DFT results

Zr3NbC4 (Cmmm), neutral Zr vacancy (site 1 of 2), 32-atom cell, from the pure elements
functional: DFT-LDA
remark: doubtful: it includes the strain energy of another functional's geometry
energy of formation: 8.37 eV

W2Pt3Pd (Pmm2)
functional: DFT (PBEsol)
lowest zone-center optical phonon frequency (negative if imaginary): 79.55 cm⁻¹

α-Rb2Te
functional: hybrid DFT (HSE06)
a-axis length: 9.160 angstrom
b-axis length: 5.577 angstrom
c-axis length: 11.04 angstrom
density: 3.517 g/cc
mean nearest-neighbour distance: 3.643 angstrom
min. internuclear distance: 3.580 angstrom
lab value: Rb2Te (phase not stated): density = 3.62 g/cm³ (pycnometric)

ZrS3 (No. 11)
functional: HSE12
calculated maximum gap around the Fermi energy: 2.274 eV
calculated occupied-unoccupied gap: 2.274 eV
lab value: optical gap = 2.2 eV (ZrSe3 type, optical absorption)

YNbSn (P4/nmm), (100) surface, 10.4 Å film
functional: HISS
work function: 3.84 eV

La2W2O9 (P-1), P substituting for O (site 7 of 9), 1 in 18
functional: HLE17
total spin magnetic moment of the cell: 1 Bohr magnetons
highest spin magnetic moment among all atomic sites: 0.402 Bohr magnetons

Al2Ge2O7 (No. 14)
functional: DFT (PBEsol)
volume: 11.5 Å³ per atom
lab value: Al2Ge2O7 (C2/c): volume = 11.39 Å³/atom (diffraction)

CrCdO6I (P312)
functional: PET-OMat-S (machine-learned potential)
remark: not the ground state
B_0: 107 GPa

PtCo2Fe (No. 119)
functional: EAM (force field)
lowest zone-center optical phonon frequency (negative if imaginary): 137.8 cm⁻¹

GaCs3F6 (No. 148)
functional: DFT-LDA
remark: doubtful
hole effective mass m_h* harmonically averaged over directions: 6.479 mₑ

Cu3Ni4Co (No. 156), Ag_Cu (next to 3 Co and 9 Cu), x_Ag = 8.33%
functional: DFT (r2SCAN)
DOS within ~0.4 eV of E_F: 0.882 states/eV per atom
degree of spin polarisation around E_F: -64.97 %
highest spin magnetic moment among all atomic sites: 1.952 Bohr magnetons

La4BiTe7 (P-4m2), neutral Te vacancy (site 1 of 5), 24-atom cell
functional: DFT (PBEsol)
DOS within ~0.4 eV of E_F: 0.307 states/eV per atom

Bi2RuZr6 (No. 157), neutral Va_Bi, vs. pure elements, 27 atoms/cell
functional: hybrid DFT (HSE06)
remark: doubtful: it includes the strain energy of another functional's geometry
energy of formation: 3.85 eV

AlGa3In4Se8 (No. 111), Cd_In, 1 in every 8 substituted
functional: r²SCAN+rVV10
substitution energy: 0.65 eV

OsCsNO3 (No. 62), P_O (3-fold site), 1 in every 12 substituted
functional: GAM
total spin magnetic moment of the cell: 1 Bohr magnetons
highest spin magnetic moment among all atomic sites: 0.415 Bohr magnetons

TaHfB4 (No. 191), Zr_Hf, 1 in every 4 substituted
functional: r²SCAN+rVV10
remark: doubtful
DOS within ~0.4 eV of E_F: 0.228 states/eV per atom

TaP (No. 109), Hf_Ta, 1 in every 18 substituted
functional: PET-OMat-S+D3(BJ) (machine-learned potential)
substitution energy: -0.44 eV

ZrPbO3 (No. 55), Ag_Pb (8-fold site), 1 in every 8 substituted
functional: DFT-LDA
remark: doubtful
total spin magnetic moment of the cell: 0.000 Bohr magnetons
highest spin magnetic moment among all atomic sites: 0.000 Bohr magnetons

GaMo2C MAX phase, Ta_Mo, 1 in every 16 substituted
functional: r²SCAN+rVV10
remark: doubtful: it includes the strain energy of another functional's geometry
substitution energy: -0.85 eV

Be2Ge2PAs3 (No. 5), Pb_Ge, 1 in every 8 substituted
functional: vdW-DF2
remark: doubtful: it includes the strain energy of another functional's geometry
substitution energy: 0.97 eV

IrCs2ClBr5 (100) surface (No. 107), d_slab = 11.0 Å
functional: DFT-LDA
remark: doubtful: it includes the strain energy of another functional's geometry
surface energy per unit area: 0.19 J/m2

Ga3PtBa (100) surface (No. 107), d_slab = 8.9 Å
functional: hybrid DFT (HSE06)
calculated E_gap: 0.00 eV

AlZnFe2 (100) surface (No. 119), d_slab = 3.6 Å
functional: DFT (PBEsol)
surface energy per unit area: 1.79 J/m2

PdSrPO5 (No. 15), neutral Li_i, 32-atom host supercell
functional: rMS-RPBEl
DOS within ~0.4 eV of E_F: 0.215 states/eV per atom

SnRh3 (No. 221)
functional: DFT (r2SCAN)
DOS within ~0.2 eV of E_F: 0.926 states/eV per atom
mean Fermi speed: 3.530 10⁵ m/s

RhPtAl2 (Cmmm), neutral Al vacancy, 32-atom cell
functional: DFT (r2SCAN)
mean outward NN displacement Δr around the defect: -0.012 angstrom
largest atomic shift in the host crystal: 0.103 angstrom

ordered GaSe0.5S0.5, Sb_Se in a sheet, 1 in every 8 substituted
functional: hybrid DFT (HSE06)
calculated maximum gap around the Fermi energy: 1.689 eV
calculated occupied-unoccupied gap: 0.891 eV
total spin magnetic moment of the cell: 1 Bohr magnetons
highest spin magnetic moment among all atomic sites: 0.257 Bohr magnetons

AlInCr4C2 (No. 187)
functional: DFT (r2SCAN)
DOS within ~0.2 eV of E_F: 0.753 states/eV per atom

Ni3Sr2 (10-10) surface (No. 164), d_slab = 3.5 Å
functional: hybrid DFT (HSE06)
calculated E_gap: 0.00 eV

Al4Pt3Co (No. 146)
functional: EAM (force field)
max. Γ phonon freq. (computed cell): 323.7 cm⁻¹
energy relative to the composition-weighted average of PtAl and CoAl in their P213 forms: -12.89 meV atom⁻¹

AuN2Se (No. 2)
functional: OFR2
remark: doubtful
electron effective mass: 0.90 mₑ

Ir3VCa2 (10-10) surface (No. 194), d_slab = 9.5 Å
functional: DFT (PBEsol)
work function: 3.14 eV